| crystal | space group | case | lab value | theory | result |
|---|---|---|---|---|---|
| ordered PtS₁.₆Se₀.₄ | P3̄m1 | bromine replacing selenium, site fraction 1/6 | - | r²SCAN+D3(BJ) | unit-cell parameter a 3.577 Å; c-axis lattice parameter 26.08 Å; average bond length at the dopant site (3 nearest neighbors) 2.669 Å; lattice volume change on a per-atom basis 1.145 % |
| In₃GaAl₄As₈ (indium gallium aluminum arsenide) | Cm | boron replacing indium (site 3 of 3), site fraction 1/6 | - | r²SCAN | unit-cell parameter a 26.64 Å; unit-cell edge length b 4.071 Å; c-axis lattice parameter 7.052 Å; average bond length at the dopant site (4 nearest neighbors) 2.200 Å; lattice volume change on a per-atom basis -4.026 % |
| TaMo₃S₇Te | P3m1 | - | - | r²SCAN+D3(BJ) | unit-cell parameter a 3.251 Å; c-axis lattice parameter 24.91 Å |
| ZrTa₄Nb₃N₈ (zirconium tantalum niobium nitride) | P3m1 | carbon replacing nitrogen (site 7 of 8), 12.5% C-doped | - | r²SCAN | unit-cell parameter a 2.995 Å; c-axis lattice parameter 22.30 Å; average bond length at the dopant site (6 nearest neighbors) 2.189 Å; lattice volume change on a per-atom basis 0.564 % |
| Cu₂InAlS₄ (copper indium aluminum sulfide) | I4̄2m | lead replacing copper, site fraction 1/8 | - | r²SCAN | unit-cell parameter a 5.531 Å; c-axis lattice parameter 10.87 Å; average bond length at the dopant site (4 nearest neighbors) 2.756 Å; lattice volume change on a per-atom basis 5.710 % |
| natisite-type Na₂TiGeO₅ | - | antimony replacing germanium, site fraction 1/4 | - | r²SCAN | unit-cell parameter a 6.740 Å; c-axis lattice parameter 5.172 Å; average bond length at the dopant site (4 nearest neighbors) 1.963 Å; lattice volume change on a per-atom basis 3.619 % |
| TiHf₂NbO₈ (titanium hafnium niobium oxide) | Pmm2 | - | - | r²SCAN | unit-cell parameter a 3.902 Å; unit-cell edge length b 4.002 Å; c-axis lattice parameter 9.922 Å |
| Al3As2Sb | P1 | Ge substituting for Al (site 4 of 6), 1 in 12 | - | r²SCAN | unit-cell parameter a 4.170 Å; unit-cell edge length b 7.146 Å; c-axis lattice parameter 10.91 Å; average bond length at the dopant site (4 nearest neighbors) 2.619 Å; lattice volume change on a per-atom basis 0.590 % |
| PbGaBO₄ | Pnma | - | a = 6.994, b = 5.893, c = 8.249 Å (X-ray diffraction, on the paper's own axes) | r²SCAN | unit-cell parameter a 7.047 Å; unit-cell edge length b 5.917 Å; c-axis lattice parameter 8.261 Å |
| Ti₂ZrMoTe₈ (titanium zirconium molybdenum telluride) | - | two-dimensional structure | - | r²SCAN | unit-cell parameter a 6.644 Å; unit-cell edge length b 7.641 Å; geometric thickness (center to center of the outermost atoms) 3.509 Å |
| La₄N₂SSe₂ | C2/m | - | - | r²SCAN | unit-cell parameter a 15.56 Å; unit-cell edge length b 4.078 Å; c-axis lattice parameter 7.429 Å; theoretical density 5.800 g/cc; ⟨d_NN⟩ 2.553 Å; conventional-cell β 110.0 ° |
| La₄Ti₃O₁₂ (lanthanum titanium oxide) | R3̄ | sulfur replacing oxygen (4-fold site), site fraction 1/24 | - | HSE | unit-cell parameter a 5.589 Å; c-axis lattice parameter 27.62 Å; ⟨d_NN⟩ at the dopant site 2.456 Å; lattice volume change on a per-atom basis 6.866 % |
| MgYAu2 | Fm-3m | Cd substituting for Mg, 1 in 8 | - | r²SCAN | unit-cell parameter a 6.899 Å; average bond length at the dopant site (8 nearest neighbors) 3.055 Å; lattice volume change on a per-atom basis 0.163 % |
| HgI2 | - | In substituting for Hg in a sheet, 1 in 8 | - | r²SCAN | unit-cell parameter a 9.039 Å; geometric thickness (center to center of the outermost atoms) 6.714 Å; average bond length at the dopant site (4 nearest neighbors) 2.948 Å; relative change in area per atom 2.244 % |
| antiperovskite Ba₃SnO | Pm3̄m | nitrogen replacing oxygen, site fraction 1/8 | - | r²SCAN | unit-cell parameter a 5.479 Å; average bond length at the dopant site (6 nearest neighbors) 2.696 Å; lattice volume change on a per-atom basis 0.683 % |
| CaTa4O11 | P6322 | Zr substituting for Ta (site 2 of 2), 1 in 8 | - | HSE | unit-cell parameter a 6.297 Å; c-axis lattice parameter 12.27 Å; average bond length at the dopant site (6 nearest neighbors) 2.080 Å; lattice volume change on a per-atom basis 2.291 % |
| Ba₂AlBiO₆ (barium aluminum bismuth oxide) | Fm3̄m | - | - | r²SCAN | unit-cell parameter a 8.131 Å |
| intermetallic Ir₃PtGa₄ | P4/mmm | - | - | r²SCAN | unit-cell parameter a 2.902 Å; c-axis lattice parameter 13.43 Å; theoretical density 15.43 g/cc; ⟨d_NN⟩ 2.634 Å; minimum nearest-neighbour distance 2.618 Å |
| Sn₂GeSi₁₁ | Cm | gallium replacing tin (site 1 of 2), site fraction 1/6 | - | r²SCAN | unit-cell parameter a 6.826 Å; unit-cell edge length b 3.941 Å; c-axis lattice parameter 22.91 Å; average bond length at the dopant site (4 nearest neighbors) 2.375 Å; lattice volume change on a per-atom basis -1.352 % |
| SrSnH₆ (strontium tin hydride) | R3̄ | - | - | r²SCAN | unit-cell parameter a 6.890 Å; c-axis lattice parameter 6.664 Å; theoretical density 3.862 g/cc; ⟨d_NN⟩ 1.944 Å; mean separation ⟨d⟩ between tin and its 6 closest neighbors 1.854 Å |
| FeGe (iron monogermanide) | Pm3̄m | - | - | r²SCAN | unit-cell parameter a 2.858 Å; theoretical density 9.135 g/cc; ⟨d_NN⟩ 2.475 Å; mean separation ⟨d⟩ between germanium and its 8 closest neighbors 2.475 Å |
| Zr₃C₂S | P6₃/mmc | silicon replacing carbon, site fraction 1/16 | - | r²SCAN | unit-cell parameter a 3.439 Å; c-axis lattice parameter 17.61 Å; average bond length at the dopant site (6 nearest neighbors) 2.507 Å; lattice volume change on a per-atom basis 1.993 % |
| Cs₂KRhCl₆ (cesium potassium rhodium chloride) | Fm3̄m | barium replacing potassium, site fraction 1/4 | - | r²SCAN | unit-cell parameter a 10.70 Å; average bond length at the dopant site (6 nearest neighbors) 2.939 Å; lattice volume change on a per-atom basis 1.550 % |
| ScHfNi | - | (001) film, about 8 Å thick (on the ordered crystal's own axes) | - | GGA-PBEsol | unit-cell parameter a 4.444 Å; unit-cell edge length b 6.377 Å; ⟨d_NN⟩ 2.487 Å; geometric thickness (center to center of the outermost atoms) 6.466 Å |
| rhombohedral perovskite BiAlO₃ | - | phosphorus replacing bismuth, site fraction 1/8 | - | r²SCAN | unit-cell parameter a 5.363 Å; c-axis lattice parameter 13.49 Å; average bond length at the dopant site (6 nearest neighbors) 2.238 Å; lattice volume change on a per-atom basis 1.027 % |
| CdPo (cadmium polonide) | F4̄3m | - | a = 6.665 Å, density 7.2 g/cm³ (sphalerite) | r²SCAN | unit-cell parameter a 6.753 Å; theoretical density 6.933 g/cc; ⟨d_NN⟩ 2.924 Å; minimum nearest-neighbour distance 2.924 Å |
| Cu₂HgGeSSe₃ | Cm | - | - | r²SCAN | unit-cell parameter a 8.080 Å; unit-cell edge length b 8.110 Å; c-axis lattice parameter 6.763 Å |
| MoP₂ (molybdenum diphosphide) | Cmc2₁ | chromium replacing molybdenum, site fraction 1/12 | - | r²SCAN | unit-cell parameter a 3.148 Å; unit-cell edge length b 11.17 Å; c-axis lattice parameter 4.986 Å; average bond length at the dopant site (7 nearest neighbors) 2.431 Å; lattice volume change on a per-atom basis -1.009 % |
| Ba₂NiO₄ (barium nickel oxide) | I4/mmm | - | - | r²SCAN | unit-cell parameter a 3.946 Å; c-axis lattice parameter 13.04 Å |
| intermetallic Ni₂Sn | P6₃/mmc | - | - | r²SCAN | unit-cell parameter a 4.246 Å; c-axis lattice parameter 5.223 Å |
| Cd₅ZnSe₅Te | Pmm2 | gold replacing cadmium (site 5 of 5), site fraction 1/10 | - | r²SCAN | unit-cell parameter a 4.274 Å; unit-cell edge length b 4.301 Å; c-axis lattice parameter 18.60 Å; average bond length at the dopant site (4 nearest neighbors) 2.594 Å; lattice volume change on a per-atom basis -0.999 % |
| infinite-layer SrCuO₂ | - | selenium replacing copper, site fraction 1/8 | - | r²SCAN | unit-cell parameter a 3.931 Å; c-axis lattice parameter 3.453 Å; average bond length at the dopant site (4 nearest neighbors) 2.041 Å; lattice volume change on a per-atom basis 1.484 % |